Calculated properties

According to DFT (PBEsol), GaKGeSe2S2 [C2, No. 5] has a mean electronic relative permittivity of 5.480 and a long-wavelength refractive index (mean over directions) of 2.341.

At the r²SCAN+D3(BJ) level, Ba4SbTe2I [I4/mmm, No. 139] (remark: doubtful) shows a mean electronic relative permittivity of 6.156 and a long-wavelength refractive index (mean over directions) of 2.481.

According to DFT (PBEsol), Sr2Ta2O7 (strontium pyrotantalate) [Cmcm, No. 63] (shear strain of +3.38% between the [100] and [001] directions) has a mean electronic relative permittivity of 4.522 and a long-wavelength refractive index (mean over directions) of 2.127.

At the DFT (PBEsol) level, SrGeSe2 [Cm, No. 8] (remark: doubtful) shows a mean electronic relative permittivity of 10.75 and a long-wavelength refractive index (mean over directions) of 3.278.

According to r2SCAN meta-GGA, LaBiO2Te [I4mm] (remark: doubtful: two programs disagree under PBEsol) has a mean electronic relative permittivity of 9.178 and a long-wavelength refractive index (mean over directions) of 3.030.

According to HLE16, cubic boron arsenide [F-43m, No. 216] (at 12 GPa) has a mean electronic relative permittivity of 8.898, a long-wavelength refractive index (mean over directions) of 2.983 and a birefringence (extraordinary less ordinary index) of 0.000. Measurements on BAs (zincblende, F-43m) at ambient pressure find a refractive index of 3.29 (298 K).

At the DFT (PBEsol) level, SnTlScBr6 [P312, No. 149] (-0.75% [1-100] uniaxial strain) shows a mean electronic relative permittivity of 4.692 and a long-wavelength refractive index (mean over directions) of 2.166.

At the r2SCAN meta-GGA level, ordered Al0.5Ga0.5VO4 [C2/m, No. 12] shows a mean electronic relative permittivity of 4.004 and a long-wavelength refractive index (mean over directions) of 2.001.

At the r2SCAN meta-GGA level, SnSr4Te5 [I4/mmm, No. 139] (+1.5% [001] uniaxial strain) (remark: doubtful) shows a mean electronic relative permittivity of 9.054 and a long-wavelength refractive index (mean over directions) of 3.009.

At the r2SCAN meta-GGA level, B2Al4P5As [P3m1] (remark: doubtful) shows a mean electronic relative permittivity of 8.529 and a long-wavelength refractive index (mean over directions) of 2.920.

At the DFT (PBEsol) level, BaTa2O6 (barium metatantalate) [C2/m, No. 12] shows a mean electronic relative permittivity of 3.952 and a long-wavelength refractive index (mean over directions) of 1.988.

At the r²SCAN+D3(BJ)-ATM level, rhombohedral aluminum carbide [R-3m, No. 166] (shear strain of +5.4% between the [0001] and [11-20] directions) shows a mean electronic relative permittivity of 7.293 and a long-wavelength refractive index (mean over directions) of 2.701. As measured, unstrained Al4C3 (hexagonal, R-3m) has a refractive index of 2.7 (at 589 nm).

At the DFT (PBEsol) level, TlPF6 [R-3m] shows a mean electronic relative permittivity of 2.271, a long-wavelength refractive index (mean over directions) of 1.507 and a birefringence (extraordinary less ordinary index) of 0.039.

According to r²SCAN+D3(BJ), Sr2KO6I [R-3, No. 148] ((11-20) in-plane biaxial strain of -1.5%) has a mean electronic relative permittivity of 3.101 and a long-wavelength refractive index (mean over directions) of 1.761.

According to DFT (PBEsol), BeCd4S5 [I-4m2, No. 119] (remark: doubtful) has a mean electronic relative permittivity of 6.215 and a long-wavelength refractive index (mean over directions) of 2.493.

According to r²SCAN+D3(BJ), ordered K0.5Na0.5NbO3 [Pm, No. 6] ((001) in-plane biaxial strain of -0.75%) has a mean electronic relative permittivity of 4.786 and a long-wavelength refractive index (mean over directions) of 2.188. When K0.5Na0.5NbO3 (alloy, Amm2) is measured, the refractive index is 2.247 (film, at 670 nm, in the basal plane, 298 K, waveguide refractometry). When unstrained K0.5Na0.5NbO3 (alloy, Amm2) is measured, the electronic permittivity is 4.8 (99% dense, 295 K, oscillator fit to infrared reflectivity and THz spectra).

According to DFT (PBEsol), NbBiBa2O6 [R-3, No. 148] ((0001) in-plane biaxial strain of +2%) has a mean electronic relative permittivity of 6.115, a long-wavelength refractive index (mean over directions) of 2.473 and a birefringence (extraordinary less ordinary index) of -0.041.

According to r²SCAN+D3(BJ)-ATM, Ir2SbAsSe2 [P21, No. 4] (-2.25% [001] uniaxial strain) has a mean electronic relative permittivity of 15.66 and a long-wavelength refractive index (mean over directions) of 3.958.

According to DFT (PBEsol), Lu2NSeF [C2/m] has a mean electronic relative permittivity of 6.559 and a long-wavelength refractive index (mean over directions) of 2.561.

At the DFT (PBEsol) level, Mg3CdTe2S2 [Cmm2] shows a mean electronic relative permittivity of 5.614 and a long-wavelength refractive index (mean over directions) of 2.369.

At the DFT (PBEsol) level, ordered AlAs0.75Sb0.25 [P3m1, No. 156] (remark: doubtful) shows a mean electronic relative permittivity of 10.22, a mean lattice thermal conductivity at 300 K of 28.63 W/(m K), a lattice thermal conductivity across the c axis at 300 K of 33.24 W/(m K), a lattice thermal conductivity along the c axis at 300 K of 19.41 W/(m K), a mean lattice thermal conductivity at 300 K with a single isotope of each element of 28.85 W/(m K) and a long-wavelength refractive index (mean over directions) of 3.197.

At the DFT (PBEsol) level, Zn2CdSTeSe [C2, No. 5] (remark: doubtful) shows a mean electronic relative permittivity of 7.838 and a long-wavelength refractive index (mean over directions) of 2.800.

According to DFT (PBEsol), KIrSe2 [R-3m] (remark: doubtful) has a mean electronic relative permittivity of 10.81 and a long-wavelength refractive index (mean over directions) of 3.287.

At the DFT (PBEsol) level, ordered Cd0.25Zn0.75S0.25Se0.75 [Cm, No. 8] (remark: doubtful) shows a mean electronic relative permittivity of 7.251 and a long-wavelength refractive index (mean over directions) of 2.693.

At the DFT (PBEsol) level, TiSrBr6 [R-3m, No. 166] shows a mean electronic relative permittivity of 3.258 and a long-wavelength refractive index (mean over directions) of 1.805.

At the DFT (PBEsol) level, PbTlTeBr [R3m, No. 160] (remark: doubtful) shows a mean electronic relative permittivity of 10.28 and a long-wavelength refractive index (mean over directions) of 3.206.

At the DFT (PBEsol) level, MgCd4S2Se3 [Imm2] (-1.5% biaxial strain in the (001) plane) (remark: doubtful) shows a mean electronic relative permittivity of 6.601 and a long-wavelength refractive index (mean over directions) of 2.569.

At the SG4 level, ZnLi2Br3Cl [Cm, No. 8] shows a mean electronic relative permittivity of 2.980 and a long-wavelength refractive index (mean over directions) of 1.726.

At the DFT (PBEsol) level, ordered FrAuSe0.75S0.25 [Imm2, No. 44] (at 3 GPa) shows a mean electronic relative permittivity of 5.715 and a long-wavelength refractive index (mean over directions) of 2.391.

At the DFT (PBEsol) level, ScFrTe2 [P63/mmc, No. 194] (remark: doubtful) shows a mean electronic relative permittivity of 8.806 and a long-wavelength refractive index (mean over directions) of 2.967.

According to DFT (PBEsol), NiAs-type magnesium selenide has a mean electronic relative permittivity of 6.763, a long-wavelength refractive index (mean over directions) of 2.601 and a birefringence (extraordinary less ordinary index) of 0.001. Experimentally, MgSe (phase not stated) has a refractive index of 2.42 (at 589 nm). Experimentally, MgSe (rock-salt, Fm-3m) has an electronic permittivity of 5.95.

At the r²SCAN+D3(BJ) level, CdMg2O3 [Immm, No. 71] shows a mean electronic relative permittivity of 3.762 and a long-wavelength refractive index (mean over directions) of 1.940.